Simulation summary

We ran EAM (force field) on Ni₂Fe₂Co₂Pd in Pm (Pm order with 42% unlike pairs) and found that its relative energy taking the Pm atomic ordering with 46% unlike-species pairs as zero is 6.439 meV atom⁻¹.
We ran r2SCAN+SOC on Sb₃Se₄ in P6₃/m and found that its electronic density of states near the Fermi level (within about 0.4 eV) is 0.426 states/eV per atom.
When anatase (TiO₂) (+2% biaxial strain in the (001) plane, other dimensions held) is calculated with PBEsol+U, the energy relative to the unstrained structure is 12.74 meV atom⁻¹ and the average in-plane normal stress (+ tensile, − compressive) is 8.490 GPa.
We ran Tersoff (force field) on wurtzite BeO in P6₃mc (-2.4% uniaxial strain along [1-100]) and found that its energy relative to the unstrained structure is 5.931 meV atom⁻¹ and its σ (uniaxial, tension positive) is -10.65 GPa.
We ran PBEsol on Ca2TiSe4 in Cmmm and found that its lowest zone-centre optic mode frequency (negative when imaginary) is -149.7 1/cm, its energy at which optical absorption first reaches 10 per micrometre is 1.258 eV, its reflectance at 589 nm is 24.81 %, its refractive index at a wavelength of 589 nm is 2.642, its 589 nm extinction coefficient is 0.889 and its refractive index at a wavelength of 193 nm is 1.732.
When HfPdMn in I4mm is calculated with PBEsol (remark: not the ground state), the lowest zone-centre optic mode frequency (negative when imaginary) is 136.6 1/cm.
We ran HSE06 on In₇Ge₅ in Pmm2 and found that its calculated VBM–CBM gap is 0.00 eV.
When MnCu₄Al₅ in P4/mmm is calculated with PBEsol (remark: doubtful), the spin polarization near the Fermi level is -38.63 %, the magnetocrystalline anisotropy energy (positive for an easy axis) is 0.006 meV atom⁻¹ and the MCA energy density (+ easy axis, − easy plane) is 0.077 MJ/m³.
When CoTiF₆ in Fm3̄m is calculated with PBEsol, the net magnetization is 0.38 μB per atom.
When MnFe₅Ga₄ in P4/mmm (+3.38% shear strain between [100] and [001]) is calculated with PBEsol, the net magnetization is 0.44 μB per atom.
We ran MACE-MPA-0 (machine-learned potential) on Li₃AgI₄ in Amm2 and found that its energy relative to the I4̄2m ordering is 0.296 meV atom⁻¹.
We ran WC on SrAuIn in Pnma (+0.75% biaxial strain in the (001) plane) and found that its electronic density of states near the Fermi level (within about 0.4 eV) is 0.503 states/eV per atom.
When SiGe₂ in Fddd is calculated with PBEsol, the reflectance at 589 nm is 88.20 %, the refractive index at a wavelength of 589 nm is 1.831, the 589 nm extinction coefficient is 7.350, the refractive index at a wavelength of 193 nm is 0.173 and the 193 nm extinction coefficient is 2.503.
We ran SevenNet-0 (machine-learned potential) on CuSbAs₂ in I4̄2d (+1.5% biaxial strain in the (001) plane) and found that its energy relative to the unstrained structure is 0.432 meV atom⁻¹ and its average in-plane normal stress (+ tensile, − compressive) is 0.215 GPa.
When Cr8Os in I4/mmm is calculated with PET-OMat-S (machine-learned potential) (remark: without LO-TO splitting), the highest Γ-point phonon frequency is 338 1/cm.
We ran r2SCAN on GaAl5P5As in P3m1 (-2.4% biaxial strain in the (0001) plane) and found that its effective mass of electrons is 0.32 m₀.
When Sr4Bi2Se in I4/mmm is calculated with HSE06, the calculated minimum vertical band gap is 0.585 eV and the hole effective mass (harmonic mean over directions) is 0.171 m₀.
We ran r2SCAN on Hf3WCo2Ge3 in Amm2 and found that its mean atomic volume is 15.6 A^3/atom.
When Ru₅RhAl₆ in Cmmm is calculated with PET-OMat-S (machine-learned potential), the lowest zone-centre optic mode frequency (negative when imaginary) is 98.36 1/cm.
When In₃Ga₂N₅ in I4̄m2 is calculated with MACE-MPA-0 (machine-learned potential), the single-crystal elastic constant C44 is 78.08 GPa, the Poisson's ratio from the Hill-averaged bulk and shear moduli is 0.299, the empirical-model Hv is 8.580 GPa, the polycrystalline longitudinal sound velocity is 5.533 km/s, the polycrystalline transverse sound velocity is 2.964 km/s and the Debye temperature (elastic) is 406.8 K.
When TiCoAl₂ in P4/mmm is calculated with TPSS, the mean atomic volume is 13.6 A^3/atom.
When MnCu₂Ga in P4/mmm is calculated with WC (remark: not the ground state; doubtful: it includes the strain energy of another functional's geometry), the total-energy difference E − E_Fm3̄m is 16.45 meV atom⁻¹.
When Ti₃C₂As in P6₃/mmc (-2% biaxial strain in the (10-10) plane) is calculated with r2SCAN, the mean atomic volume is 11.9 A^3/atom.
We ran MACE-MPA-0+D3(BJ) (machine-learned potential) on trigonal Se in P3121 (+4.5% uniaxial strain along [11-20], other dimensions held) (remark: without LO-TO splitting) and found that its highest Γ-point phonon frequency is 213 1/cm. As measured, unstrained Se (chain-structured selenium, P3121) has a highest zone-centre phonon of 236 cm⁻¹ (powder, Raman spectroscopy).
We ran PBEsol+DMFT on Ti₆IrCo in I4/mmm (+2.25% shear strain between [110] and [001]) and found that its calculated VBM–CBM gap is 0.00 eV.
We ran PET-OMAD-S (machine-learned potential) on LiAlS2 in I-42d and found that its compression modulus is 46 GPa.
When Pd4Te3SeBr8 in Cm is calculated with rev-vdW-DF2 (remark: doubtful), the effective mass of electrons is 0.60 m₀.
We ran SCAN+rVV10 on LiCd2AlSe4 in I-4 and found that its hole effective mass (harmonic mean over directions) is 0.462 m₀.
We ran PBEsol on calcium ferrite-type CaAl2O4 in Pnma and found that its mean atomic volume is 9.4 A^3/atom. When CaAl2O4 (P21/c) is measured, the volume is 12.76 Å³/atom (diffraction).
When BI₃ in P6₃/m (at 2 GPa) is calculated with PET-OMat-S+D3(BJ) (machine-learned potential), the mean atomic volume is 32.3 A^3/atom. Experimentally, BI3 (P63/m) at ambient pressure has a volume of 38.96 Å³/atom (diffraction).
When stannite Cu₂MnSnS₄ in I4̄2m (+1% uniaxial strain along [001], other dimensions held) is calculated with MACE-MPA-0 (machine-learned potential), the energy relative to the unstrained structure is 0.499 meV atom⁻¹ and the σ (uniaxial, tension positive) is 0.766 GPa.
We ran GFN1-xTB (tight binding) on In₄NP₂As in P3m1 and found that its mean atomic volume is 24.5 A^3/atom.